Crystal; Space group; Case; Functional; Average volume per atom [Å3/atom]; experimental value
ordered CoGe0.25Si0.75; R3, #146; -; PET-OMat-S (machine-learned potential); 11.3; -
MnP-type NiSi; Pnma; -; DFT-PBE; 12.2; volume = 12.10 Å³/atom (diffraction)
beta-NaS; P63/mmc; -0.5% uniaxial strain along [0001]; PBE+D4; 21.8; unstrained NaS (R-3m): volume = 26.23 Å³/atom (diffraction)
SrZn2Sb2; P-3m1, #164; -; DFT-PBEsol; 26.5; volume = 27.06 Å³/atom (diffraction)
TaZrCN; R3m, #160; -; DFT-PBEsol; 11.5; -
HfNiZn5; P4/mmm; -; DFT-PBEsol; 15.1; -
cubic Cs3Sb; Fm-3m; +1.6% biaxial strain in the (110) plane; DFT-PBE; 52.2; -
In; Pm-3m, #221; -; PET-MAD-S 1.6 (machine-learned potential); 27.7; In (I4/mmm): volume = 26.14 Å³/atom (diffraction)
cubic SrTiO3; -; -; DFT-PBE; 12.3; volume = 11.91 Å³/atom (diffraction)
NiAs-type MoN; P63/mmc; +1.5% uniaxial strain along [0001]; DFT-PBE; 10.1; unstrained MoN (P63mc): volume = 10.01 Å³/atom (diffraction)
AlB2-type HfB2; P6/mmm, #191; +1.6% strain applied along the [0001] axis; DFT-PBEsol; 9.8; unstrained HfB2 (P6/mmm): volume = 9.90 Å³/atom (diffraction)
CaY6Ag; P-6m2, #187; -; DFT-PBE; 31.0; -
Zn2Cd4Se3Te3; P3m1, #156; -; PET-OMAD-S (machine-learned potential); 29.1; -
hcp Ti; -; P = 16 GPa; DFT-r2SCAN; 15.5; Ti (P63/mmc) at ambient pressure: volume = 17.66 Å³/atom (diffraction)
Cd2AsI; R-3m; -; DFT-PBEsol; 26.0; -
MoRu9; P-6m2, #187; -; GFN1-xTB (tight binding); 14.5; -